Calculated properties

[PET-OMAD-S (machine-learned potential)] Cu2Sb (space group P4/nmm), -1.5% biaxial strain in the (001) plane: total energy per atom referenced to zero strain = 2.886 meV atom⁻¹, average in-plane normal stress (+ tensile, − compressive) = -1.993 GPa
[SevenNet-0+D3(BJ) (machine-learned potential)] O6Pb2ScTa (space group #38), +3% biaxial strain in the (100) plane: cell volume per atom = 14 A^3/atom
[PET-OMat-S (machine-learned potential)] Pb3SnS4 (space group Cmmm): cell volume per atom = 27 A^3/atom
[r2SCAN+rVV10] Co6MoNb (space group #187) (remark: doubtful: it includes the strain energy of another functional's geometry): ΔEf = 0.0 eV per atom
[GFN1-xTB (tight binding)] CNTi2 (space group #123), +2% biaxial strain in the (001) plane: total energy per atom referenced to zero strain = 10.67 meV atom⁻¹, average in-plane normal stress (+ tensile, − compressive) = 8.395 GPa
[rev-vdW-DF2] Mo3Te8W (space group #187): cell volume per atom = 25 A^3/atom
[PET-OMat-S (machine-learned potential)] SeTeZn2 (space group #156): lowest q = 0 optical phonon frequency ν_opt (minus sign if imaginary) = 43.24 cm⁻¹
[DFT-PBEsol] KCuO (space group I4/mmm), on the lattice of RbCuO: electron effective mass = 0.59 m_0
[PET-OMat-S (machine-learned potential)] SiO2 (space group P6422), +3% biaxial strain in the (0001) plane: total energy per atom referenced to zero strain = 11.40 meV atom⁻¹, average in-plane normal stress (+ tensile, − compressive) = 4.250 GPa
[DFT-PBEsol] Cr4FeMnS8 (space group #216), -3% uniaxial strain along [110] (remark: not the ground state): magnetic moment per atom = 1.4 μ_B/atom
[DFT-PBEsol] C2NbTa (space group #187): ΔEf = -0.4 eV per atom
[DFT-PBEsol] CuPt-ordered GaAlAs2 (space group R3m): cell volume per atom = 23 A^3/atom
[PBE+D3] GeN4Si2 (space group #6), +1.6% uniaxial strain along [001]: calculated smallest direct gap = 3.839 eV
[DFT-PBEsol] CeO3Sr (space group #156), -1% biaxial strain in the (0001) plane: calculated smallest direct gap = 2.000 eV
[DFT (r2SCAN)] Sc3GaAlN5 (space group Cm) (remark: without LO-TO splitting): maximum zone-center phonon frequency (no LO-TO splitting) = 720 cm⁻¹
[PBEsol+SOC] MoTa (space group #166), +4.5% biaxial strain in the (0001) plane: calculated bandgap = 0.0 eV
[rVV10] PbTe2Zn (space group #156): calculated smallest direct gap = 1.196 eV
[DFT-PBEsol] CGe3Sn4 (space group #215), +2.4% uniaxial strain along [111], other dimensions held: average distance from each atom to its closest neighbor = 2.426 Å, shortest bond length from Sn to its first coordination sphere = 2.299 Å, maximum distance from Sn to its first-shell neighbors = 2.316 Å
[DFT (LDA)] In2S3 (space group #166), -0.75% biaxial strain in the (0001) plane: cell volume per atom = 21 A^3/atom; vs measured: unstrained In2S3 (R-3c): volume 21.83 Å³/atom (diffraction)
[r2SCANh] BiILaNa (space group #123): calculated bandgap = 0.5 eV
[revTPSS] BrFe2P (space group #166), at 3 GPa: magnetic moment per atom = 0.5 μ_B/atom
[PBE+D3(BJ)] MoNbS8W2 (space group #44), -4.5% uniaxial strain along [001], other dimensions held: total energy per atom referenced to zero strain = 28.18 meV atom⁻¹, uniaxial stress (+ tensile, − compressive) = -11.76 GPa
[SevenNet-l3i5 (machine-learned potential)] AgS2Ti (space group #160): lowest q = 0 optical phonon frequency ν_opt (minus sign if imaginary) = 10.98 cm⁻¹
[DFT-PBEsol] BCoFe (space group #46), +1.5% biaxial strain in the (001) plane: cell length a = 4.211 Å, b lattice parameter = 5.050 Å, cell parameter along the c axis = 4.908 Å, mass per unit volume = 7.991 g cm⁻³, average distance from each atom to its closest neighbor = 2.114 Å, shortest bond length from Fe to its first coordination sphere = 2.130 Å